Within DFT-HSE06, SrNb2O6 (space group Amm2, No. 38) is found to have a calculated E_gap of 3.34 eV. Experimentally, SrNb2O6 (P21/c) has a band gap of 4.18 eV (powder, UV-vis diffuse reflectance absorption edge).

Ag2SnSeS2 (space group Cmc21, No. 36) was studied in DFT-HSE06, where its calculated smallest direct band-gap energy E_g,dir equals 1.04 eV.

Ni5Rh2O8 (space group Immm) was studied in r²SCAN+U (remark: the magnetic order is undecided), where its highest magnetic moment on any atom equals 1.70 μB, its saturation magnetisation μ_0M_s equals 0.16 T and its energy gain of the FM state over the most stable alternative spin configuration equals -81.8 meV per magnetic atom.

Within DFT-HSE06, Cu2ZnSe2 (space group P-4m2) is found to have a calculated smallest direct band-gap energy E_g,dir of 0.55 eV and a calculated fundamental gap including spin–orbit effects of 0.46 eV.

Within DFT-r2SCAN, Zr2N2Po (space group I4/mmm, No. 139) (remark: with spin-orbit coupling) is found to have an energy above the lowest-energy combination of other phases of 114 meV atom⁻¹.

Within the study of adsorption in HSE06 (starting from r²SCAN's structures), a (1 1 0) slab of PdCl2 (space group Pnnm, No. 58) (slab: large) is found to have a ΔE_ads(CO) at the HSE06 level of -0.02 eV.

Re5B6 (space group P63/mmc, No. 194) was studied in DFT-r2SCAN, where its K_0 equals 363 GPa.

Lu2BiO2 (space group P-3m1) was studied in r²SCAN+rVV10, where its modulus of elasticity in shear equals 31 GPa and its Young's modulus E equals 85 GPa.

Within the study of doping limits (r²SCAN, against HSE06's band edges), Ag2CdSiS4 (space group I-4, No. 82) is found to have an E_F − E_V at the p-type doping limit of 0.38 eV, an upper limit of the Fermi level under n-type doping, measured down from the CBM of 0.85 eV and a lower of the n-type and p-type doping limits of 0.38 eV.

LaAuO (space group P4/nmm, No. 129) was studied in DFT-r2SCAN, where its K_0 equals 79 GPa.

La3SnN (space group R-3m) was studied in DFT-r2SCAN, where its ρ_calc equals 6.78 g/cm^3, its energy above the lowest-energy combination of other phases equals 26 meV atom⁻¹, its atomisation energy per atom equals 5.09 eV/atom and its total density of states (TDOS) at E_F equals 0.68 per eV per atom.

CuIn5Se4S4 (space group F-43m, No. 216) was studied in r²SCAN+rVV10, where its K_0 equals 69 GPa.